Computed values

At the r²SCAN+rVV10 level, trigonal Co3NiS4 (#164) shows an atomic volume of 13 Å3/atom.
According to r²SCAN+U, B8 MgO has an atomic volume of 9 Å3/atom. Experimentally, MgO (Fm-3m) has a volume of 9.35 Å³/atom (300 K, diffraction).
At the r2SCAN meta-GGA level, NiPd6InTe (P4/mmm) shows an atomic volume of 17 Å3/atom.
At the r2SCAN meta-GGA level, tetragonal Co4Mn2SbAs (#123) shows an atomic volume of 13 Å3/atom.
According to r2SCAN meta-GGA, monoclinic HfTh2O6 (#13) has an atomic volume of 14 Å3/atom.
At the r2SCAN meta-GGA level, hexagonal CrNaTe2 (#194) shows an atomic volume of 27 Å3/atom.
At the r²SCAN+rVV10 level, triclinic Bi3O4 (#2) shows an atomic volume of 17 Å3/atom.
At the r²SCAN+rVV10 level, MgZrSnO4 (P21/c) shows an atomic volume of 14 Å3/atom.
According to r2SCAN meta-GGA, triclinic IrLi2TeSe5 (#2) has an atomic volume of 22 Å3/atom.
According to r2SCAN meta-GGA, orthorhombic NiFrO2 (#64) has an atomic volume of 20 Å3/atom.
At the r2SCAN meta-GGA level, tetragonal Al6Ge (#115) shows an atomic volume of 17 Å3/atom.
According to r2SCAN meta-GGA, tetragonal Cd2Mn4Sr2BaAs4 (#139) has an atomic volume of 25 Å3/atom.
At the r2SCAN meta-GGA level, monoclinic Cu2TaCaAs3 (#5) shows an atomic volume of 22 Å3/atom.
According to r2SCAN meta-GGA, Ca2MnCuZn2Si2 (Pmmn) has an atomic volume of 19 Å3/atom.
At the r2SCAN meta-GGA level, Ba3NiPt5 (P-3m1) shows an atomic volume of 21 Å3/atom.
According to r2SCAN meta-GGA, hexagonal Zn4V2Hf (#187) has an atomic volume of 15 Å3/atom.
According to r²SCAN+rVV10, In5As4P (I-4) has an atomic volume of 28 Å3/atom.
According to r²SCAN+U, YNiNbO5 (P-1) has an atomic volume of 12 Å3/atom.
According to r²SCAN+rVV10, monoclinic NiMg2P2 (#12) has an atomic volume of 16 Å3/atom.
According to r2SCAN meta-GGA, monoclinic BiGaZr5 (#11) has an atomic volume of 23 Å3/atom.
At the r²SCAN+U+rVV10 level, orthorhombic VSnMnO6 (#29) shows an atomic volume of 10 Å3/atom.
At the r2SCAN meta-GGA level, Co3Cu5Be2 (P4/mmm) shows an atomic volume of 10 Å3/atom.
At the r²SCAN+rVV10 level, triclinic NbY2S5 (#1) shows an atomic volume of 20 Å3/atom.
At the r²SCAN+U+rVV10 level, tetragonal NbCrO5 (#85) shows an atomic volume of 13 Å3/atom.
At the r²SCAN+U+rVV10 level, monoclinic Co2Sb2O5 (#15) shows an atomic volume of 18 Å3/atom.
At the r2SCAN meta-GGA level, rhombohedral AlCr4 (#166) shows an atomic volume of 13 Å3/atom.
At the r²SCAN+rVV10 level, monoclinic InCu2BiTe4 (#6) shows an atomic volume of 30 Å3/atom.
According to r²SCAN+rVV10, orthorhombic SnCu3BiS4 (#61) has an atomic volume of 20 Å3/atom.
At the r²SCAN+rVV10 level, trigonal Cu6AsP2 (#164) shows an atomic volume of 14 Å3/atom.
According to r²SCAN+U, rhombohedral CuGdO3 (#167) has an atomic volume of 11 Å3/atom.
According to HSE06 hybrid DFT, orthorhombic FeO3 (#74) has an atomic volume of 10 Å3/atom.
At the r2SCAN meta-GGA level, cubic Mo3Ge2 (#213) shows an atomic volume of 15 Å3/atom.